First-principles data

Formula  Space group  Case  observed  Method  Remark  Result
HfW$_{2}$TiO$_{8}$  Immm, no. 71  -  -  BLYP  doubtful: it includes the strain energy of another functional's geometry  ΔE$_{f}$ -2.69 eV per atom
Sc$_{2}$PtSn  P4/mmm, no. 123  (110) surface, thickness t = 4.6 Å  -  vdW-DF  doubtful: it includes the strain energy of another functional's geometry  surface energy σ 0.93 J m⁻²
Hf2Nb2CN2  Imm2  (100) surface, 4.4 Å film  -  r²SCAN  -  surface energy σ 1.77 J m⁻²
Mg$_{2}$Zr$_{2}$PdPt$_{3}$  Imm2, no. 44  -  -  HSE06  -  near-Fermi-level density of states (DOS, window half-width ≈ 0.4 eV) 0.467 states/eV per atom; energy relative to the composition-weighted average of MgZrPd$_{2}$ and MgZrPt$_{2}$ in their P63/mmc forms -12.13 meV/atom
CsTl$_{2}$NbTe$_{4}$  I$\bar{4}$2m, no. 121  (001) surface, thickness t = 9.0 Å  -  HSE06  -  electron affinity (EA) 3.28 eV
Pd6ZnBi  P4/mmm  neutral Bi vacancy, 32-atom cell  -  PBEsol  -  near-Fermi-level density of states (DOS, window half-width ≈ 0.4 eV) 0.814 states/eV per atom
Fe$_{6}$Co$_{2}$N  -  slab model of the (101) surface, thickness: approx. 8 Å, indexing: ordered cell, substitution: Ni for outermost Co  -  HSE06  -  near-Fermi-level density of states (DOS, window half-width ≈ 0.2 eV) 0.222 states/eV per atom; spin polarization P close to the Fermi level -1.99 %; largest atomic spin magnetic moment 3.109 μB
NiAl$_{8}$  I4/mmm, no. 139  neutral $\mathrm{Va_{Al}}$ (next to 11 Al and 1 Ni), 27-atom host supercell, Ni-rich regime  -  r²SCAN  doubtful  ΔE$_{f}$ 0.79 eV
1T'-TaTe$_{2}$  C2/m, no. 12  $\mathrm{Ti_{Ta}}$ (site 1 of 2), 1 out of 9  -  HSE06+D3(BJ)  -  near-Fermi-level density of states (DOS, window half-width ≈ 0.4 eV) 0.324 states/eV per atom
Hf3C2  R-3m  (11-20) surface, 4.9 Å film  -  r²SCAN  -  surface energy σ 3.04 J m⁻²
BaAg$_{2}$SiSe$_{2}$Te$_{2}$  Fmm2, no. 42  (110) surface, thickness t = 10.9 Å  -  HISS  -  ionisation energy 5.83 eV
Hf$_{2}$Pt$_{2}$AlSb  I$\bar{4}$2d, no. 122  -  -  r2SCAN+D3(BJ)  -  electron effective mass m* 0.74 m0
Zr$_{2}$TiS$_{3}$Se$_{3}$  Cm, no. 8  -  -  rVV10  -  ΔE$_{f}$ -1.40 eV per atom
NbTe$_{5}$  Cmcm, no. 63  two-dimensional crystal, layer count 1  -  r2SCAN+D3(BJ)  -  ΔE$_{f}$ -0.16 eV per atom
Mg2Ir5AlB2  P4/mbm  neutral Ir vacancy (14-fold site), 40-atom cell  -  r²SCAN  -  largest displacement magnitude among host-lattice atoms 0.102 Å
CdZn$_{2}$S$_{3}$  R3m, no. 160  (11$\bar{2}$0) surface, thickness t = 5.8 Å  -  vdW-DF2  -  electron affinity (EA) 4.38 eV
Ta$_{5}$NbW$_{6}$  Immm, no. 71  (001) surface, thickness t = 20.4 Å  -  r²SCAN  -  surface energy σ 3.11 J m⁻²
La$_{2}$YAg  C2/m, no. 12  -  -  PBEsol  -  near-Fermi-level density of states (DOS, window half-width ≈ 0.4 eV) 1.185 states/eV per atom
Cs$_{2}$Fe$_{4}$SbP$_{3}$  Amm2, no. 38  -  -  HISS  -  calculated electronic band gap 0.00 eV
Cd5ZnS4Se2  Cm  neutral Cd vacancy (site 2 of 5), 24-atom cell, from the pure elements  -  HSE06  doubtful: it includes the strain energy of another functional's geometry  ΔE$_{f}$ 4.42 eV
La$_{2}$Pd$_{2}$Te  P4/mbm, no. 127  (100) surface, thickness t = 7.8 Å  -  PBEsol  -  surface energy σ 1.11 J m⁻²
SrHfIr2Al  #119  (100) surface, d_slab = 12.7 Å  -  HSE06  -  near-Fermi-level density of states (DOS, window half-width ≈ 0.2 eV) 0.426 states/eV per atom
Gd2Sn2O7  Fd-3m  Zr substituting for Gd, 1 in 8  undoped Gd2Sn2O7 (Fd-3m): band gap = 4.9 eV (experimental value quoted from Pei et al.)  HSE06  -  calculated width of the largest electronic gap close to E$_{F}$ 4.253 eV; calculated energy gap between occupied and unoccupied states 0.000 eV
Y$_{3}$ScAl$_{4}$  P4/mmm, no. 123  (110) surface, thickness t = 9.9 Å  -  PBEsol  -  WF 3.33 eV